Computed values

HSEsol run on Ta2Ti2GeSi in P4mm finished: cell volume per atom = 15.4 A^3/atom
PET-MAD-S 1.6 (machine-learned potential) run on Ge1 Ni1 Zr1 in Pnma finished: cell volume per atom = 15.6 A^3/atom
DFT-PBEsol run on Ga2AlN2Sb in Cm finished: cell volume per atom = 15.0 A^3/atom
mBEEF run on Sr2HfZrO6 in I4/m finished: cell volume per atom = 13.8 A^3/atom
HSE12s run on Zr4V4Sn3Ge in I4mm finished: cell volume per atom = 18.7 A^3/atom
PET-OMat-S (machine-learned potential) run on Mg1 Si1 in Pnma finished: cell volume per atom = 19.0 A^3/atom
DFT-PBEsol run on TiAuZnGa in Pmmm finished: cell volume per atom = 15.3 A^3/atom
DFT (LDA) run on F6 Pd1 Tl2 in Fm-3m finished: cell volume per atom = 15.4 A^3/atom
DFT-r2SCAN run on Li2PbGeS4 in I-42m finished: cell volume per atom = 20.9 A^3/atom
rev-vdW-DF2 run on B82-Zr2Al in P63/mmc finished: cell volume per atom = 20.4 A^3/atom
r²SCAN+D3(BJ) run on 1T-HfS2 finished: cell volume per atom = 22.4 A^3/atom
DFT-PBEsol run on Al2 Pd1 V1 in P4/mmm finished: cell volume per atom = 14.0 A^3/atom
GFN1-xTB (tight binding) run on ordered In0.25Ga0.75P in Pm, at a pressure of 6 GPa finished: cell volume per atom = 21.6 A^3/atom
rev-vdW-DF2 run on PdPtSn2S8 in P-1, +3.6% biaxial strain in the (100) plane finished: cell volume per atom = 21.8 A^3/atom
mBEEF run on C1 Ga1 Hf2 in R3m finished: cell volume per atom = 15.9 A^3/atom
DFT-PBEsol run on F1 La1 S1 in R-3m finished: cell volume per atom = 22.5 A^3/atom [experimental value: F1 La1 S1 (P4/nmm): volume 18.96 Å³/atom (diffraction)]